{"compound": "AuTlPb", "space_group": "F-43m, No. 216", "method": "DFT-PBEsol", "logarithmic average phonon frequency ω_log [meV]": 5.3, "clean-limit London penetration depth [nm]": 35, "ξ_clean [nm]": 593, "spread of SC gap Δ(k) over the FS [%]": 9, "twice the first moment of the Eliashberg function α²F(ω) [meV²]": 32}
{"compound": "KYPt2As2", "space_group": "P63/mmc, No. 194", "method": "DFT-PBEsol", "heat of formation [eV/atom]": -0.85}
{"compound": "Ga3As2SCl", "space_group": "Pmn21, No. 31", "method": "vdW-DF3-opt2", "elastic shear modulus [GPa]": 15.5, "elastic modulus [GPa]": 39.8}
{"compound": "Th2Pd", "space_group": "I4/mcm", "method": "rev-vdW-DF2", "volume [Å³/atom]": 26.2, "lab value": "volume = 26.48 Å³/atom (diffraction)"}
{"compound": "Na2SrSnS4", "space_group": "Fmm2, No. 42", "method": "DFT (r2SCAN)", "clamped-ion dielectric permittivity ε(∞)": 4.66}
{"compound": "Hg2ZnCl4", "space_group": "Pnma, No. 62", "method": "r²SCAN+rVV10", "heat of formation [eV/atom]": -0.94}
{"compound": "Pb(SCN)Cl", "space_group": "Pnma, No. 62", "method": "DFT (r2SCAN)", "ρ [g/cc]": 4.74, "decomposition energy ΔEd (compound minus competing phases) [meV atom⁻¹]": 174, "atomisation energy per atom [eV/atom]": 4.28}
{"compound": "K3Sc2V3O12", "space_group": "Ia-3d, No. 230", "method": "DFT-PBEsol", "magnetic moment per atom [Bohr magnetons per atom]": 0.00}
{"compound": "BiInSe3", "space_group": "R-3m, No. 166", "system": "no spin", "method": "HSE06+D3", "calculated Eg^dir [eV]": 0.86, "ρ [g/cc]": 7.24}
{"compound": "lithium aluminum disulfide", "space_group": "I-42d, No. 122", "method": "DFT (r2SCAN)", "ρ [g/cc]": 2.06}
{"compound": "ThPb3", "space_group": "Pm-3m, No. 221", "method": "r²SCAN+rVV10", "magnetic moment per atom [Bohr magnetons per atom]": 0.00}
{"compound": "P5S", "space_group": "Imm2", "method": "hybrid DFT (HSE06)", "calculated Eg [eV]": 2.02}